Q: What does r²SCAN give for Ru2IrO5 (No. 31)?
A: The maximum magnetic moment on an individual atom is 0.74 μ_B.

Task: estimate the r2SCAN+U result for MnFeO3 (No. 12).
Answer: maximum magnetic moment on an individual atom 3.63 μ_B, volume magnetization μ_0M 0.00 T and ferromagnetic stabilization energy relative to the lowest competing magnetic order -194 meV per magnetic atom

Task: estimate the r2SCAN+U result for Ni2WO5 (P-1).
Answer: maximum magnetic moment on an individual atom 1.69 μ_B, volume magnetization μ_0M 0.00 T and ferromagnetic stabilization energy relative to the lowest competing magnetic order -6 meV per magnetic atom

Q: What does r2SCAN+rVV10 give for CuMoTe2S6 (No. 11)?
A: The maximum magnetic moment on an individual atom is 0.64 μ_B, the volume magnetization μ_0M is 0.00 T and the magnitude of the spin polarisation of the Fermi-level density of states is 0.00 %.

Task: estimate the r²SCAN result for cubic strontium cobaltite.
Answer: maximum magnetic moment on an individual atom 2.28 μ_B, volume magnetization μ_0M 0.64 T, magnitude of the spin polarisation of the Fermi-level density of states 62 % and ferromagnetic stabilization energy relative to the lowest competing magnetic order 35 meV per magnetic atom
As measured, it has an ordered moment of 2.1 μB (cubic perovskite, polycrystal, for Co, electrochemical synthesis) and a net moment of 0.5 μB/atom (on a bulk sample).

Task: estimate the r2SCAN+rVV10 result for Ni2GaAlS5 (No. 51).
Answer: maximum magnetic moment on an individual atom 1.33 μ_B, volume magnetization μ_0M 0.00 T and ferromagnetic stabilization energy relative to the lowest competing magnetic order -158 meV per magnetic atom

Q: What does r²SCAN give for ZrMnAu2 (No. 123)?
A: The maximum magnetic moment on an individual atom is 4.18 μ_B, the volume magnetization μ_0M is 0.57 T, the magnitude of the spin polarisation of the Fermi-level density of states is 23 % and the ferromagnetic stabilization energy relative to the lowest competing magnetic order is 6 meV per magnetic atom.

Q: What does r2SCAN+U give for Ni3SiO5 (No. 2) (remark: the magnetic order is undecided)?
A: The maximum magnetic moment on an individual atom is 1.71 μ_B, the volume magnetization μ_0M is 0.14 T and the ferromagnetic stabilization energy relative to the lowest competing magnetic order is -43 meV per magnetic atom.

Q: What does r²SCAN give for Mg2ZrAu (No. 143) (remark: the magnetic order is undecided)?
A: The maximum magnetic moment on an individual atom is 0.15 μ_B, the volume magnetization μ_0M is 0.01 T, the magnitude of the spin polarisation of the Fermi-level density of states is 2 % and the ferromagnetic stabilization energy relative to the lowest competing magnetic order is 1 meV per magnetic atom.

Q: What does r²SCAN give for Co2CuGa4 (No. 123)?
A: The maximum magnetic moment on an individual atom is 0.82 μ_B, the volume magnetization μ_0M is 0.00 T, the magnitude of the spin polarisation of the Fermi-level density of states is 0.00 % and the ferromagnetic stabilization energy relative to the lowest competing magnetic order is -13 meV per magnetic atom.

Q: What does r2SCAN+U give for orthorhombic bixbyite manganese(III) oxide?
A: The maximum magnetic moment on an individual atom is 3.43 μ_B, the volume magnetization μ_0M is 1.76 T and the ferromagnetic stabilization energy relative to the lowest competing magnetic order is 10 meV per magnetic atom.
Experiment gives Mn2O3 (Pbca) an ordered moment of 3.3 μB (for Mn, 2 K, neutron powder diffraction).

Q: What does r²SCAN give for MnScInAlO6 (No. 157) (remark: the magnetic order is undecided)?
A: The maximum magnetic moment on an individual atom is 3.12 μ_B, the volume magnetization μ_0M is 0.14 T and the ferromagnetic stabilization energy relative to the lowest competing magnetic order is -117 meV per magnetic atom.

Task: estimate the r2SCAN+U result for CsRbTl2Fe2Cr2V2O10(PO4)2 (No. 11).
Answer: maximum magnetic moment on an individual atom 3.95 μ_B, volume magnetization μ_0M 0.00 T and ferromagnetic stabilization energy relative to the lowest competing magnetic order -35 meV per magnetic atom

Task: estimate the r²SCAN result for RbCo3Ru4O12 (No. 204).
Answer: maximum magnetic moment on an individual atom 1.86 μ_B, volume magnetization μ_0M 0.00 T and magnitude of the spin polarisation of the Fermi-level density of states 100 %

Q: What does r²SCAN give for CaMnO3 (Pnma)?
A: The maximum magnetic moment on an individual atom is 2.41 μ_B, the volume magnetization μ_0M is 0.00 T and the ferromagnetic stabilization energy relative to the lowest competing magnetic order is -42 meV per magnetic atom.
In experiments on it, the ordered moment is 2.75 μB (orthorhombic perovskite, for Mn).

Task: estimate the r²SCAN result for GeV2O6 (No. 136).
Answer: maximum magnetic moment on an individual atom 0.79 μ_B, volume magnetization μ_0M 0.00 T and ferromagnetic stabilization energy relative to the lowest competing magnetic order -17 meV per magnetic atom